We ran GGA-PBE on Mo and found that its bulk modulus K is 262 GPa. In experiments on Mo (Im-3m), the bulk modulus is 261 GPa (293 K).
We ran HSE06 on rhombohedral Ba3Ho4O9 [R3, rhombohedral] and found that its ΔHf is -3.31 eV per atom.
We ran GGA-PBE on orthorhombic BeB4 [Fmm2, orthorhombic] and found that its ΔHf is 0.27 eV per atom. In experiments on BeB4 (phase not stated), the formation enthalpy is -20.8 kcal/mol (298 K).
When Mn5PtGa3 [C2/m] is calculated with r²SCAN, the magnetic moment per atom is 0.00 Bohr magnetons per atom.
When orthorhombic BaU2Te6 [Amm2, orthorhombic] is calculated with GGA-PBE, the magnetic moment per atom is 0.50 Bohr magnetons per atom.
When tetragonal MgGa2S4 [I-4, tetragonal] is calculated with r2SCAN+rVV10, the ρ is 3.17 g/cm³, the decomposition energy (negative if stable) is 13 meV/atom and the cohesive energy (E_coh) is 3.96 eV per atom.
We ran r2SCAN+rVV10 on orthorhombic RbS [Immm, orthorhombic] and found that its atomic volume is 36.4 Å³ per atom. Measurements on RbS (R-3m) find a volume of 39.38 Å³/atom (diffraction).
When orthorhombic ZrReMn [Imma, orthorhombic] is calculated with r²SCAN, the magnetic moment per atom is 0.00 Bohr magnetons per atom.
When tetragonal RbVN2 [I-42d, tetragonal] is calculated with GGA-PBE, the calculated electronic band gap is 0.64 eV.
We ran r²SCAN on monoclinic V2Mo3SiB2 [C2, monoclinic] and found that its magnetic moment per atom is 0.00 Bohr magnetons per atom.
We ran r²SCAN on tetragonal Cu3AsS4 and found that its atomic volume is 18.1 Å³ per atom. In the lab, Cu3AsS4 (Pmn21) shows a volume of 18.37 Å³/atom (diffraction).
When monoclinic KIr2S4 [P2/m, monoclinic] (spin polarisation off) is calculated with GGA-PBE, the atomic volume is 23.3 Å³ per atom.
We ran r2SCAN+rVV10 on Cr2AlC MAX phase [P63/mmc, hexagonal] and found that its atomic volume is 11.2 Å³ per atom.
We ran r²SCAN on Ti3PdAl2 [R-3m] and found that its ΔHf is -0.48 eV per atom.
We ran r²SCAN on tetragonal ThBC [I41/amd, tetragonal] and found that its atomic volume is 14.7 Å³ per atom.
When trigonal K2TcF6 [P-3m1, trigonal] is calculated with r2SCAN+rVV10, the ρ is 3.74 g/cm³, the decomposition energy (negative if stable) is -156 meV/atom and the cohesive energy (E_coh) is 4.43 eV per atom.